Computed values

- GeSi$_5$ [P3m1]: DFT-r2SCAN volume 21 Å³/atom
- NiPdAg4 [Pmmm]: SevenNet-0 (machine-learned potential) volume 16 Å³/atom
- Sn4AsIBr4 [Cm]: DFT-HSE06 volume 36 Å³/atom
- Cd$_3$Zn$_2$Se$_2$S$_2$Te [Imm2]: PBEsol0 volume 25 Å³/atom
- Rb3AuBr2 [I4/mmm]: DFT-PBEsol volume 40 Å³/atom
- yavapaiite-type BaGeP$_2$O$_8$: SevenNet-0 (machine-learned potential) volume 14 Å³/atom; vs experiment: volume = 12.95 Å³/atom (293 K, diffraction)
- YAsTe [P4/nmm]: DFT-r2SCAN volume 25 Å³/atom
- SrMgPtGe$_2$ [I-4m2], (001)-plane biaxial strain: +2.25%: PET-MAD-S 1.6 (machine-learned potential) volume 21 Å³/atom
- D022 MoNi$_3$: DFT-r2SCAN volume 12 Å³/atom; vs experiment: MoNi3 (Pmmn): volume = 11.90 Å³/atom (diffraction)
- zinc hexafluorotitanate [Fm-3m], (001)-plane biaxial strain: +1.5%: DFT-r2SCAN volume 15 Å³/atom
- RuCo$_2$Ni$_2$ [C2/m]: HSEsol (remark: doubtful) volume 12 Å³/atom
- H$_3$OI [R3m]: DFT (LDA) (remark: doubtful: it relaxed to a cell whose proportions differ from the given one's by over 8%) volume 15 Å³/atom
- Ga3Al2AsSb4 [Imm2], -0.75% uniaxial strain along [010]: DFT-PBEsol volume 27 Å³/atom
- BeCd2SSe2 [P3m1]: DFT (LDA) volume 18 Å³/atom
- delafossite copper gallium oxide [R-3m]: N12 volume 11 Å³/atom; vs experiment: volume = 11.32 Å³/atom (diffraction)
- CoRhFeGa [Pmmm]: DFT (LDA) volume 12 Å³/atom